[DFT-PBEsol] Ag2AlGaTe4 (P21): mean atomic volume = 29 Å³ per atom
[DFT-PBEsol] FeGa₇N (I4mm): mean atomic volume = 15 Å³ per atom
[MACE-MPA-0 (machine-learned potential)] Pt₅Mo (Cmmm): mean atomic volume = 16 Å³ per atom
[rVV10] PtSe4 (P21/c): mean atomic volume = 24 Å³ per atom
[r2SCAN+rVV10] MnCr₅Ta₆ (Immm): mean atomic volume = 14 Å³ per atom
[DFT-r2SCAN] RuNaO₂ (Pnnm): mean atomic volume = 10 Å³ per atom; vs observed: RuNaO2 (R-3m): volume = 10.84 Å³/atom (diffraction)
[DFT-PBEsol] MoCoNi2Si5 (I-4m2): mean atomic volume = 13 Å³ per atom
[DFT-r2SCAN] CdAg₂GeSeTe₃ (Cm): mean atomic volume = 31 Å³ per atom
[DFT-PBEsol] InZnPS (Cm): mean atomic volume = 23 Å³ per atom
[MEAM (force field)] L10 FeNi: mean atomic volume = 12 Å³ per atom; vs observed: volume = 11.49 Å³/atom (diffraction)
[DFT-PBEsol] Cu₂YLaO₄ (P-3m1): mean atomic volume = 16 Å³ per atom
[DFT-PBEsol] SrNiZnGe2 (F222): mean atomic volume = 18 Å³ per atom
[BEEF-vdW] BiSbSSe₂ (Pm): mean atomic volume = 30 Å³ per atom
[PET-OMat-S (machine-learned potential)] Pd3AuBi2Sb6 (R-3): mean atomic volume = 25 Å³ per atom
[DFT-r2SCAN] SnNbCa (I4/mmm): mean atomic volume = 25 Å³ per atom
[DFT-HSE06] K3NaCu4S4 (C2/m): mean atomic volume = 21 Å³ per atom